Pd2CuAg7 (Pm) by DFT-HSE06 -> calculated band gap 0.0 eV
orthorhombic La$_2$CuSi$_2$ (Cmcm) by DFT-PBEsol -> volume 22 Å³/atom
monoclinic VNiPt$_7$Cu (Pm) by DFT-r2SCAN -> volume 14 Å³/atom
monoclinic ordered Rb$_{0.5}$Li$_{0.5}$F (C2/c) by DD-r2SCANH with spin-orbit coupling -> excess of the least direct gap over the band gap by DD-r2SCANH 0.00 eV
tetragonal LaCuAs$_2$(102) surface (P4/nmm) by DFT-r2SCAN (remark: on (102), with the saddle 0.05 eV below the gas) -> barrier to splitting gaseous NH3 in r2SCAN 0.00 eV
monoclinic RbBa$_3$(N$_3$)Te$_3$ (P2$_1$/m) by DFT-r2SCAN -> calculated band gap 2.1 eV
cubic rhodium dihydride(331) surface (Fm$\bar{3}$m) by r2SCAN+rVV10 -> work function 5.0 eV
LaOBr (P4/nmm) by DFT-r2SCAN -> net magnetic moment 0.0 μB/atom
3C polytype of SiC containing 10^17.7 Al dopant atoms/cm³ after growth at 1725 °C in a 10^−1 bar hydrogen ambient with anion share 0.9 by VASP (PBEsol with hybrid band edges) (remark: hydrogen from H2 or its compound with the anion, whichever gives it the lower chemical potential) -> log10 of the holes per cm³ 17.64, log10 of the compensating charge per cm³ 14.87, supersaturation -1.03 eV
monoclinic Na$_2$In$_2$SnO$_6$ (C2/m) by r2SCAN+rVV10 -> calculated band gap 2.7 eV
orthorhombic CsLaTiO$_4$ (Pnma) by DFT-r2SCAN -> electronic permittivity by r2SCAN 3.99
orthorhombic BaNiGe (Pnma) by DFT-r2SCAN -> volume 26 Å³/atom; vs measured: volume 25.03 Å³/atom (293 K, diffraction)